First-principles data

## ScTi4C4O [I4/mmm]
DFT (r2SCAN) results
volume: 10.4 Å³/atom

## MnIn [P4/mmm]
DFT (r2SCAN) results
volume: 18.3 Å³/atom

## K3Ba2Bi5O15 [R-3m]
r2SCAN+rVV10 results
volume: 15.2 Å³/atom

## CaFe3Ti4O12 [R3]
hybrid DFT (HSE06) results
volume: 10.3 Å³/atom

## Fe4Co3Sn [R-3m]
DFT (r2SCAN) results
volume: 12.7 Å³/atom

## RbSn2P2 [R-3m]
DFT (r2SCAN) results
volume: 27.5 Å³/atom

## YAlS3 [Pnma]
DFT (r2SCAN) results
volume: 19.2 Å³/atom

## NaCuO2 [Pmmn]
r2SCAN+U results
volume: 11.3 Å³/atom
experiment: NaCuO2 (C2/m): volume 11.45 Å³/atom (diffraction)

## Cs5RbIn2Bi2As2 [Cm]
r2SCAN+rVV10 results
volume: 43.1 Å³/atom

## TlCu3In6SiTe13 [R3]
r2SCAN+rVV10 results
volume: 32.7 Å³/atom

## Dy3NiAl3Ge2 [P-62m]
DFT (r2SCAN) results
volume: 19.1 Å³/atom

## TiNbO4(OH) [Pnma]
HSE06+D3 results
volume: 12.6 Å³/atom